With GGA-PBEsol, we obtain for CaCo2BP(100) in I4mm (slab thickness = 5.4 Å) a calculated energy band gap of 0.00 eV.

Calculations on Y3Te2Se(110) in I4/mmm (slab thickness = 5.9 Å) with HSE yield a calculated energy band gap of 0.00 eV.

Calculations on a neutral zinc vacancy in CsKZn2As2 in P-3m1 (24-atom simulation cell) with MGGAC yield a calculated max. energy gap near EF of 0.852 eV and a calculated ε(lowest unoccupied) − ε(highest occupied) of 0.000 eV.

Calculations on BaPdSi(001) in P2_13 (slab thickness = 10.0 Å) with r²SCAN yield a mean nearest-neighbour distance of 2.609 Å, a film thickness (nucleus to nucleus) of 8.599 Å and a smallest interatomic separation of 2.315 Å.

Calculations on Pt6Ni2Al(100) in C2/m (slab thickness = 8.1 Å) with EAM (force field) yield a surface energy γ of 2.48 J m⁻².

With vdW-DF-cx, we obtain for Ru2Rh3CoAl6 in I4/mmm (remark: doubtful) a N(E) within ~0.4 eV of EF of 0.297 states/eV per atom.

Calculations on Ca2PBr in R-3m with MACE-MPA-0 (machine-learned potential) yield a cell volume per atom of 28.3 Å³ per atom.

Calculations on the (100) surface of EuGa4 in I4/mmm (6.5 Å film) with HISS (remark: doubtful: it includes the strain energy of another functional's geometry) yield a surface energy γ of 0.81 J m⁻².

Calculations on CaLaPt4In2 in P-6m2 with r²SCAN yield a N(E) within ~0.2 eV of EF of 0.401 states/eV per atom.

Calculations on a neutral potassium vacancy (3-fold site) in K7NbAs4 in Pmn2_1 (24-atom simulation cell) with HSE yield a calculated max. energy gap near EF of 1.343 eV, a calculated ε(lowest unoccupied) − ε(highest occupied) of 0.414 eV, a total magnetization of the cell of 1 μ_B and a highest spin moment of any atom of 0.170 μ_B. As measured, undoped K7NbAs4 (Pmn21) has a band gap of 1.8 eV.

Calculations on manganese aluminum in Pm-3m with PBEsol+DMFT yield a largest persistent d-electron local moment in the paramagnet of 2.475 μ_B and a maximum instantaneous local moment of a d shell of 2.912 μ_B.

Calculations on LaScSe2(11-20) in R-3m (slab thickness = 4.0 Å) with HSE (remark: doubtful: it includes the strain energy of another functional's geometry) yield a surface energy γ of 0.80 J m⁻².

With HSE, we obtain for an iron-for-aluminum substitution (site 1 of 2) in RhNiAl2 in P4/mmm (1-in-12 replacement) a N(E) within ~0.4 eV of EF of 0.243 states/eV per atom, an electron spin polarization in an energy window around EF of 7.61 %, a total magnetization of the cell of 4.567 μ_B and a highest spin moment of any atom of 3.472 μ_B.

With PBEsol+D3, we obtain for CsZnAs in P-6m2 (remark: doubtful: the gap is so narrow that the bands may be inverted) an orientationally averaged effective hole mass (harmonic average) of 0.153 m_0.

Calculations on a neutral Cl vacancy in RbCl2F in P4/mmm (32-atom cell) with r²SCAN (remark: doubtful: two programs disagree under PBEsol) yield a highest spin moment of any atom of 0.541 μ_B.

With r²SCAN, we obtain for a neutral scandium vacancy (next to 8 In and 4 Sc) in Sc3In2Al in P4/mmm (24-atom simulation cell) an average outward displacement of the defect's nearest neighbors of -0.031 Å and a max. displacement of host atoms of 0.047 Å.

With HSE06+D3, we obtain for a nanosheet of boron monoselenide in R3m (number of layers: 4) an average electron effective mass of 0.29 m_0.

Calculations on Sc3RhCo2 in P4/mmm with HSE yield a calculated energy band gap of 0.00 eV.

Calculations on a cesium-for-francium substitution in Fr2MoAgBr6 in Fm-3m (1-in-8 replacement) with OFR2 yield a total magnetization of the cell of 12 μ_B and a highest spin moment of any atom of 2.467 μ_B.

Calculations on the (010) surface of Mg6Pd5Sn in Immm (10.0 Å film) with r²SCAN yield a surface energy γ of 1.14 J m⁻².

With HSE, we obtain for Mn substituting for Cu in delafossite YCuO2 in R-3m (1 in 7) a substitution energy E_sub of -0.33 eV.

Calculations on a neutral platinum vacancy in Mg4YPt2 in P4_2/mnm (28-atom cell, chemical potentials of the pure elements) with r2SCAN+SOC (remark: doubtful: it includes the strain energy of another functional's geometry) yield an energy of formation of 2.76 eV.

With HSE, we obtain for a nanosheet of In4S5Br (middle pair) (remark: doubtful) an E_vac − E_VBM of 4.49 eV.

With GAM, we obtain for Pb substituting for Sb in AgSbTe2 in I41/amd (1 in 8) (remark: doubtful) a substitution energy E_sub of -0.40 eV.

With vdW-DF3-opt1, we obtain for the (110) surface of InAlBi2 in I-42d (7.0 Å film) an E_vac − E_VBM of 4.56 eV.

With PET-OMat-S (machine-learned potential), we obtain for CaLa2Zn3 in P4/mmm a modulus of rigidity (Hill average) of 21.77 GPa, a polycrystalline Young's modulus (Hill) of 55.12 GPa, an elastic modulus C11 of 56.99 GPa, an elastic modulus C12 of 30.88 GPa, an elastic modulus C13 of 28.86 GPa and an elastic modulus C33 of 62.01 GPa.

Calculations on BaCu2Al(10-10) in R-3m (slab thickness = 3.7 Å) with HSE yield a N(E) within ~0.2 eV of EF of 0.519 states/eV per atom.

With GGA-PBEsol, we obtain for Fe4Rh5Zn(110) in P4/mmm (slab thickness = 8.4 Å) an electron work function of 4.93 eV.

Calculations on a neutral fluorine self-interstitial in copper trifluoride in Im-3 (32-atom simulation cell) with r2SCAN+D4 (remark: doubtful: the cells may differ in a second way, such as a distortion that only some of them made, so their differences needn't come from the stated change) yield a N(E) within ~0.4 eV of EF of 0.420 states/eV per atom.

With HSE, we obtain for a carbon-for-nitrogen substitution (next to 5 Ti and 1 Zr) in HfZr3Ti4N4 in Pm (1-in-8 replacement) a N(E) within ~0.4 eV of EF of 0.341 states/eV per atom.

With r²SCAN, we obtain for W substituting for Ta (14-fold site) in Ta3Cu2 in I4/mmm (6.67% W) a lattice parameter along the a axis of 3.257 Å, a cell parameter along the c axis of 14.58 Å, an average bond length at the dopant site (14 nearest neighbors) of 2.952 Å and a volumetric strain based on volume per atom of -0.657 %.

Calculations on a silicon-for-gallium substitution (site 3 of 3) in Ga3AlNP3 in Pmm2 (1-in-12 replacement) with optB88-vdW (remark: doubtful: it includes the strain energy of another functional's geometry) yield a substitution energy E_sub of 0.92 eV.